Computed values

According to PET-OMAD-S (machine-learned potential), CdHf2 (I4/mmm) (remark: without LO-TO splitting) has a highest zone-center phonon of 141 cm-1. According to DFT-PBEsol, LiNbO3-type MgTiO3 (R3c) (remark: without LO-TO splitting) has a highest zone-center phonon of 782 cm-1. When MgTiO3 (R-3) is measured, the highest zone-centre phonon is 714 cm⁻¹ (powder, 293 K, Raman spectroscopy). According to DFT-PBE, GaSb-I (biaxially strained by -1% in the (001) plane) (remark: without LO-TO splitting) has a highest zone-center phonon of 213 cm-1. Experiment gives unstrained GaSb (zinc blende, F-43m) a highest zone-centre phonon of 225.6 cm⁻¹ (Raman scattering). According to rigid-ion Morse (force field), ZnCaO2 (Cmmm) (remark: without LO-TO splitting) has a highest zone-center phonon of 674 cm-1. At the SevenNet-l3i5 (machine-learned potential) level, CuAgAl2Cl8 (P-4) (remark: without LO-TO splitting) shows a highest zone-center phonon of 473 cm-1. According to PET-OMAD-S (machine-learned potential), Zn2Na (P6/mmm) (remark: without LO-TO splitting) has a highest zone-center phonon of 194 cm-1. At the PET-OMat-S (machine-learned potential) level, Ni2Mn6CN (P4/mmm) (remark: without LO-TO splitting) shows a highest zone-center phonon of 692 cm-1. According to MACE-MPA-0+D3(BJ) (machine-learned potential), BiSb3Se6 (Cm) (remark: without LO-TO splitting) has a highest zone-center phonon of 204 cm-1.